Calculated properties

Formula	Symmetry	Case	Functional	Remark	Result	measured
rhombohedral InScN2	R-3m, #166	-	SevenNet-l3i5 (machine-learned potential)	-	ΔHf -0.84 eV atom⁻¹	-
VOBr	-	sheet, +4% biaxial strain in its plane	DFT-PBEsol	-	near-Fermi-level density of states (DOS, window half-width ≈ 0.2 eV) 0.800 states/eV per atom; electron spin polarization in an energy window around EF 97.75 %; max. atomic spin moment ms 1.533 Bohr magnetons; strain energy 33.61 meV atom⁻¹; average in-plane stress σ2D (+ tensile, − compressive) 5.955 N/m	-
monoclinic PtCoSi2	P21, #4	-	DFT-PBE	-	near-Fermi-level density of states (DOS, window half-width ≈ 0.2 eV) 0.399 states/eV per atom	-
Ni2ZnO4 spinel	-	-	DFT-PBE	-	near-Fermi-level density of states (DOS, window half-width ≈ 0.4 eV) 0.519 states/eV per atom; electron spin polarization in an energy window around EF 88.93 %; max. atomic spin moment ms 0.786 Bohr magnetons	-
wurtzite CdTe	P63mc	-1% uniaxial strain along [0001]	MACE-MPA-0+D3(BJ) (machine-learned potential)	-	mean atomic volume 35.0 Å³/atom	unstrained CdTe (F-43m): volume 34.01 Å³/atom (diffraction)
orthorhombic Sn4Pd	Ccce, #68	-	vdW-DF	doubtful	near-Fermi-level density of states (DOS, window half-width ≈ 0.2 eV) 0.391 states/eV per atom	-
orthorhombic PdCo5	Amm2, #38	-1.5% biaxial strain in the (001) plane	AM05	-	magnetic moment per atom 1.42 μB/atom	-
tetragonal Mn2RbAsSe	I-4m2, #119	-	DFT-PBEsol	not the ground state	ΔHf 0.01 eV atom⁻¹	-
LaH2F	P6/mmm	-	WC	doubtful	harmonic mean of the directional hole effective masses 0.361 m₀	-
orthorhombic Al3Ru2Ti3	Pmm2, #25	-	revTPSS	-	magnetic moment per atom 0.08 μB/atom	-
orthorhombic Al4PAs3	Pmm2, #25	-	DFT-PBEsol	-	electron effective mass 0.30 m₀	-
monoclinic Co4GeSi3	Pm, #6	on the lattice of Pt4GeSi3	DFT-PBEsol	-	average nearest-neighbor distance 2.412 Å; Co-site bond length averaged over the 10 nearest neighbours 2.699 Å	-
tetragonal AlLi2PTe	P4/mmm, #123	on the lattice of Li2GaPTe	PET-OMat-S (machine-learned potential)	-	lowest optical phonon frequency at Γ (imaginary shown as negative) -28.62 1/cm	-
rhombohedral WHfLi2O6	R3, #146	-	SevenNet-0 (machine-learned potential)	-	mean atomic volume 11.1 Å³/atom	-
Ti3C2Ge MAX phase	-	+0.8% biaxial strain in the (0001) plane	PET-OMAD-S (machine-learned potential)	-	mean atomic volume 12.1 Å³/atom	-
Mn6ZnGeC2	P4/mmm	+0.5% uniaxial strain along [001]	SevenNet-l3i5 (machine-learned potential)	-	mean atomic volume 11.3 Å³/atom	-